{"formula": "orthorhombic SiAs2", "sg": "Pbam", "xc": "r²SCAN", "shear modulus [GPa]": 13, "Young's modulus [GPa]": 32}
{"formula": "MgBeH4", "sg": "Pnma", "xc": "r²SCAN", "shear modulus [GPa]": 28, "Young's modulus [GPa]": 67}
{"formula": "CaAlCrO4", "sg": "P21/m", "xc": "r²SCAN", "shear modulus [GPa]": 91, "Young's modulus [GPa]": 231}
{"formula": "Ta3SiB4", "sg": "P-6m2", "xc": "r²SCAN", "shear modulus [GPa]": 188, "Young's modulus [GPa]": 459}
{"formula": "HgSb2F12", "sg": "R-3", "xc": "r²SCAN+rVV10", "shear modulus [GPa]": 9, "Young's modulus [GPa]": 24}
{"formula": "parakeldyshite (Na2ZrSi2O7)", "xc": "r²SCAN", "shear modulus [GPa]": 39, "Young's modulus [GPa]": 95}
{"formula": "Zr3Te4", "sg": "P-3m1", "xc": "r²SCAN+rVV10", "shear modulus [GPa]": 33, "Young's modulus [GPa]": 82}
{"formula": "Mg2SeS", "sg": "R-3m", "xc": "r²SCAN+rVV10", "shear modulus [GPa]": 53, "Young's modulus [GPa]": 128}
{"formula": "Sr13Nb4O23", "sg": "C2", "xc": "r²SCAN", "shear modulus [GPa]": 46, "Young's modulus [GPa]": 118}
{"formula": "TiTa4N5", "sg": "R-3m", "xc": "r²SCAN", "shear modulus [GPa]": 247, "Young's modulus [GPa]": 599}
{"formula": "Ho2ScIr2Si3", "sg": "Cmcm", "xc": "r²SCAN", "shear modulus [GPa]": 78, "Young's modulus [GPa]": 197}
{"formula": "CoWTe4", "sg": "Pmn21", "xc": "r²SCAN", "shear modulus [GPa]": 16, "Young's modulus [GPa]": 41}
{"formula": "W3Ni4Pt2", "sg": "C2/m", "xc": "r²SCAN", "shear modulus [GPa]": 116, "Young's modulus [GPa]": 307}
{"formula": "Na2Hg2CdS4", "sg": "Pbcn", "xc": "r²SCAN+rVV10", "shear modulus [GPa]": 18, "Young's modulus [GPa]": 45}
{"formula": "Cu3Ga2IrO6", "sg": "C2/m", "xc": "r²SCAN", "shear modulus [GPa]": 59, "Young's modulus [GPa]": 158}
{"formula": "Sr4Zn4Ge19", "sg": "I-43m", "xc": "r²SCAN", "shear modulus [GPa]": 39, "Young's modulus [GPa]": 97}
{"formula": "IrVO4", "sg": "P21", "xc": "r²SCAN+U", "shear modulus [GPa]": 100, "Young's modulus [GPa]": 264}
{"formula": "Sr3Ce2O6", "sg": "C2/m", "xc": "r²SCAN", "shear modulus [GPa]": 40, "Young's modulus [GPa]": 103}
{"formula": "Tl3Nb4O12", "sg": "R-3m", "xc": "r²SCAN", "shear modulus [GPa]": 60, "Young's modulus [GPa]": 153}
{"formula": "ordered Ge0.0625Si0.9375C", "sg": "P3m1", "xc": "r²SCAN+rVV10", "shear modulus [GPa]": 199, "Young's modulus [GPa]": 463}
{"formula": "NiAs-type NiTe", "sg": "P63/mmc", "xc": "r²SCAN", "shear modulus [GPa]": 34, "Young's modulus [GPa]": 92}
{"formula": "Co2Sn3Te3", "sg": "P21/c", "xc": "r²SCAN+rVV10", "shear modulus [GPa]": 57, "Young's modulus [GPa]": 139}
{"formula": "Ba3Zr2S7", "sg": "P42/mnm", "xc": "r²SCAN+rVV10", "shear modulus [GPa]": 24, "Young's modulus [GPa]": 65, "expt.": "Young's modulus 69 GPa (nanoindentation of a single crystal)"}
{"formula": "InCrO3", "sg": "R-3", "xc": "r²SCAN", "shear modulus [GPa]": 85, "Young's modulus [GPa]": 224}
{"formula": "Ni16MnSi7O32", "sg": "P-42m", "xc": "r²SCAN+U", "shear modulus [GPa]": 100, "Young's modulus [GPa]": 261}
{"formula": "ordered In0.5Ga0.5Se", "sg": "P63mc", "xc": "r²SCAN+rVV10", "shear modulus [GPa]": 17, "Young's modulus [GPa]": 43}
{"formula": "Cd31TcTe24Se8", "sg": "Cmm2", "xc": "r²SCAN+rVV10", "shear modulus [GPa]": 13, "Young's modulus [GPa]": 37}
{"formula": "C8P4N12S8", "sg": "P-1", "xc": "r²SCAN+rVV10", "shear modulus [GPa]": 4, "Young's modulus [GPa]": 12}
{"formula": "MgSeO4·3H2O", "sg": "P213", "xc": "r²SCAN", "shear modulus [GPa]": 18, "Young's modulus [GPa]": 47}
{"formula": "MnFe5Si4", "sg": "R-3m", "xc": "r²SCAN", "shear modulus [GPa]": 153, "Young's modulus [GPa]": 379}
{"formula": "CeZr2CN2", "sg": "C2/m", "xc": "r²SCAN", "shear modulus [GPa]": 138, "Young's modulus [GPa]": 339}
{"formula": "Na7EuBe8SiO4(AsO4)7", "sg": "C2", "xc": "r²SCAN", "shear modulus [GPa]": 40, "Young's modulus [GPa]": 101}